First-principles data

## Al6 Ti1 W1 (P4/mmm), biaxially strained by -2.4% in the (001) plane, cell otherwise fixed
EAM (force field) results
remark: doubtful: it relaxed to a cell whose proportions differ from the given one's by over 8%
lowest optical phonon frequency at Γ (imaginary shown as negative): 100.8 1/cm

## Ta3WS8 (Imm2), +2.4% biaxial strain in the (010) plane
PBE+D3(BJ) results
lattice parameter a: 3.347 Å
lattice parameter b: 23.28 Å
c lattice constant: 5.799 Å
ρ: 7.225 g cm⁻³
mean nearest-neighbour distance: 2.461 Å
d_min(S–first shell): 2.436 Å

## O8 Ti3 W1 (Cmmm)
PBEsol results
lattice parameter a: 6.540 Å
lattice parameter b: 6.656 Å
c lattice constant: 5.857 Å
ρ: 5.932 g cm⁻³
mean nearest-neighbour distance: 1.949 Å

## Bi1 Li1 O3 (R-3), lattice fixed to that of LiNbO3
HSE06@PBE results
calculated direct band gap: 3.184 eV
measured: unstrained Bi1 Li1 O3 (Pccn): band gap 1.63 eV

## Hf3 O8 Sn1 (Cmmm)
r²SCAN results
V/N: 10.7 A^3/atom

## Hf1 O6 Pb2 Sn1 (P4/mmm)
PBE results
me*: 0.31 m₀

## MoVS2Te2 (P-6m2)
optB86b-vdW results
D(E) averaged from about 0.2 eV below to about 0.2 eV above EF: 0.434 states/eV per atom
spin polarization around the Fermi energy: -30.39 %
maximum local spin moment: 0.694 μB

## La1 O6 Ru1 Sr2 (R-3), (11-20) biaxial strain, ε = -3%
PBE results
c lattice constant: 13.78 Å
ρ: 5.834 g cm⁻³
mean nearest-neighbour distance: 2.099 Å
d_min(O–first shell): 1.950 Å
d_max from O to its first coordination shell: 1.981 Å
ε⊥ (normal to the (11-20) plane): 2.469 %

## NaYbTe2 (R-3m)
PBEsol results
εs: 15.5

## Mo1 Nb1 O8 Ti1 V1 (Cm)
LDA results
E_form: -2.74 eV atom⁻¹

## Al3 As1 Ga2 P4 (R3m)
r²SCAN results
E_form: -0.63 eV atom⁻¹

## Mg7 Pb1 Se6 Te2 (Amm2), -1.2% [001] uniaxial strain
PBEsol results
harmonic mean of the directional hole effective masses: 2.172 m₀
strain energy: 0.231 meV/atom
σ (uniaxial, tension positive): -0.207 GPa

## MnCl2 (C2/m), -1.2% biaxial strain in the (001) plane
LDA results
V/N: 20.0 A^3/atom

## As3 Ga2 In1 (P3m1), (10-10) biaxial strain, ε = +1.6%
r²SCAN results
V/N: 25.2 A^3/atom

## In (Pm-3m)
MS2 results
D(E) averaged from about 0.2 eV below to about 0.2 eV above EF: 0.523 states/eV per atom
average Fermi velocity: 13.58 10⁵ m/s

## Ga1 In1 O3 (R-3)
HSE06 results
calculated direct band gap: 3.285 eV
measured: Ga1 In1 O3 (β-Ga2O3 type, C2/m): band gap 3.3 eV (approximate)

## Mn2NiNb2O8 (C2/c)
r²SCAN results
maximum local spin moment: 4.460 μB

## ordered Sn0.5Ge0.5 (P6_3mc), -1.2% [0001] uniaxial strain
PBEsol results
lattice parameter a: 4.321 Å
c lattice constant: 7.002 Å
ρ: 5.613 g cm⁻³
mean nearest-neighbour distance: 2.639 Å
d_min(Sn–first shell): 2.639 Å
d_max from Sn to its first coordination shell: 2.639 Å

## ordered Cd0.5Zn0.5Se (Pmc2_1)
Stillinger-Weber (force field) results
V/N: 25.1 A^3/atom

## Cd2 Hg1 Te6 Zn3 (P3m1), ordered P3m1 structure with 20% unlike-atom pairs
Stillinger-Weber (force field) results
V/N: 31.0 A^3/atom

## Al5 Ni3 (P4/mmm), (001) biaxial strain, ε = +2%
PBEsol results
strain energy: 2.981 meV/atom
⟨σ∥⟩ (tension positive): 1.365 GPa

## ordered Si0.5Sn0.5 (R3m)
GFN1-xTB (tight binding) results
V/N: 27.5 A^3/atom

## O2 Rb1 V1 (P4/mmm)
SCAN results
net magnetic moment μ: 0.50 Bohr magnetons per atom

## Ti2S3Se (P3m1)
PBE+D3(BJ) results
ρ: 3.934 g cm⁻³
mean nearest-neighbour distance: 2.430 Å
lattice parameter a: 3.387 Å
c lattice constant: 11.51 Å
mean bond length between the Ti site and its 6 nearest neighbours: 2.445 Å

## zinc blende ZnS, (001) biaxial strain, ε = +2%
PBE0@PBE results
calculated band gap Eg: 4.10 eV
measured: unstrained ZnS (zincblende, F-43m): band gap 3.7 eV (300 K)

## Li1 Na1 Nb2 O6 (R3)
PBE results
remark: without LO-TO splitting
highest optical phonon frequency at Γ: 873 1/cm

## pyrochlore Gd2Mo2O7, +1% [001] uniaxial strain
PET-OMat-S (machine-learned potential) results
strain energy: 0.852 meV/atom
σ (uniaxial, tension positive): 2.066 GPa

## Nb1 O5 Ta1 (I4mm)
LDA results
calculated direct band gap: 1.222 eV

## Te-I
PET-OMAD-S+D3(BJ) (machine-learned potential) results
remark: doubtful
V/N: 29.7 A^3/atom
measured: volume 33.99 Å³/atom (diffraction)

## Mo6GaBi (Pm-3)
rev-vdW-DF2 results
D(E) averaged from about 0.2 eV below to about 0.2 eV above EF: 0.538 states/eV per atom

## TiNbC2 (P4/mmm)
AM05 results
calculated band gap Eg: 0.00 eV

## Co1 P1 Se3 (R-3), at 2 GPa
r²SCAN+rVV10 results
lattice parameter a: 6.137 Å
c lattice constant: 17.53 Å
ρ: 5.693 g cm⁻³
mean nearest-neighbour distance: 2.318 Å
d_min(P–first shell): 2.233 Å
d_max from P to its first coordination shell: 2.326 Å